crystal	symmetry	system	method	remark	result	expt.
S2Se2SnTi	Pm	P = 6 GPa	r²SCAN+D3(BJ)	-	lowest zone-centre optic mode frequency (negative when imaginary) 55.16 cm^-1	-
NbNi8V3	Immm	under biaxial strain of +0.5% in the (001) plane	GGA-PBEsol	-	near-Fermi-level density of states (DOS, window half-width ≈ 0.4 eV) 0.771 states/eV per atom; E_strain 0.881 meV per atom; mean in-plane normal stress in the tension-positive convention 2.328 GPa	-
AlIn2N5Sc2	R-3m	P = 1.5 GPa	r²SCAN	without LO-TO splitting	highest Γ-point phonon frequency 686 cm^-1	-
AgCuTi4	P4/mmm	-	MACE-MPA-0 (machine-learned potential)	-	volume 16 Å³ per atom	-
Cu3GaS4	I-42m	-	GGA-PBEsol	-	bulk modulus 92 GPa	-
La4N2S3	C2/c	+3% strain applied along the [010] axis	GGA-PBEsol	-	lowest zone-centre optic mode frequency (negative when imaginary) 73.43 cm^-1; relative permittivity εr (electronic contribution, averaged over directions) 7.269; zero-frequency electronic refractive index (directional average) 2.696	-
PbZrO3 (lead zirconate)	R-3	-	r²SCAN	doubtful	κL along the c axis at 300 K 1.101 W/m-K	PbZrO3 (Pbam): thermal conductivity = 0.0136 W/(cm K) (ceramic, 345.2 K, 74.5% dense, measured in vacuum)
MgMnPt2	Cmmm	-	BEEF-vdW	-	near-Fermi-level density of states (DOS, window half-width ≈ 0.4 eV) 0.344 states/eV per atom; spin polarisation near the Fermi level -16.34 %; max. atomic spin moment ms 3.926 μB	-
L12 titanium trialuminide	Pm-3m	+0.5% strain applied along the [110] axis	r²SCAN	without LO-TO splitting	highest Γ-point phonon frequency 359 cm^-1	-
BaGa2Mg4Si	P4/mmm	-	r²SCAN	-	volume 24 Å³ per atom	-
Ga2Se2Te	I41md	under biaxial strain of +3% in the (100) plane	MS1	-	volume 31 Å³ per atom	unstrained Ga2Se2Te (I41md): volume = 28.26 Å³/atom (diffraction)
Sr2IrCuN2	Pmmm	on the lattice of Ca2IrCuN2	GGA-PBEsol	-	lowest zone-centre optic mode frequency (negative when imaginary) 85.74 cm^-1	-
As4GeSiZn2	I-42m	-	r²SCAN	without LO-TO splitting	highest Γ-point phonon frequency 402 cm^-1	-
BaCaMg2	P4/mmm	-	GGA-PBEsol	-	bulk modulus 21 GPa	-
As3GaIn4P2	R3m	P = 2 GPa	GGA-PBEsol	-	volume 25 Å³ per atom	-
CdCs2F6Li	I4/mmm	-	N12	-	volume 16 Å³ per atom	-